First-principles data

A15 V<sub>3</sub>Ge (Pm-3n, no. 223); r²SCAN; volume per atom 13.4 Å^3/atom [experiment: volume = 13.69 Å³/atom (diffraction)]
vacancy-ordered double perovskite cesium tellurium bromide (Fm-3m, no. 225); optB86b-vdW; volume per atom 35.8 Å^3/atom [experiment: volume = 35.71 Å³/atom (diffraction)]
AgTaO3 (R3c); rVV10; volume per atom 12.6 Å^3/atom [experiment: volume = 12.10 Å³/atom (diffraction)]
cotunnite-type PbBr2 (Pnma); HSEsol; volume per atom 30.1 Å^3/atom [experiment: volume = 30.32 Å³/atom (diffraction)]